Computed values

- C22H12N2O2S (P-1), at a pressure of 1 GPa: DD-r2SCANH calculated band gap 2.2 eV
- Tl2HfCl4Br2 (C2/m): HSE06 hybrid DFT calculated band gap 4.7 eV
- Ba3NiO4 (R-3c), (0001)-plane biaxial strain: +0.5%: HSE06 hybrid DFT calculated band gap 3.4 eV
- ZnAg2SnS4 (I222): PBEsol0 calculated band gap 2.7 eV
- Sn2H2Cl4 (P2_1/c), at a pressure of 2 GPa: DD-RSH-CAM calculated band gap 5.3 eV
- Li2Ta2SeTe3 (P3m1): HSE06 hybrid DFT calculated band gap 0.9 eV
- V2Mn3CoSn2 (R3m): HSE06 hybrid DFT (remark: doubtful) calculated band gap 0.8 eV
- BaNbS3 (Pm-3m), (001)-plane biaxial strain: +0.5%: MS-PBEl calculated band gap 0.0 eV
- RbCl2 (I4/mmm), biaxially strained by +3% in the (110) plane, cell otherwise fixed: HSE06 hybrid DFT calculated band gap 4.3 eV
- C8H6N2S6 (P2_1/c), at a pressure of 0.5 GPa: DFT-LDA calculated band gap 0.5 eV
- InGaZnO4 (R3m): DSH calculated band gap 4.1 eV; vs experiment: InGaZnO4 (R-3m): band gap = 3.5 eV (single crystal)
- PdGa5 (I4/mcm), +4.5% shear deformation between [110] and [001]: vdW-DF-cx calculated band gap 0.0 eV; vs experiment: unstrained PdGa5 (I4/mcm): band gap = 0 eV (a metal, no gap)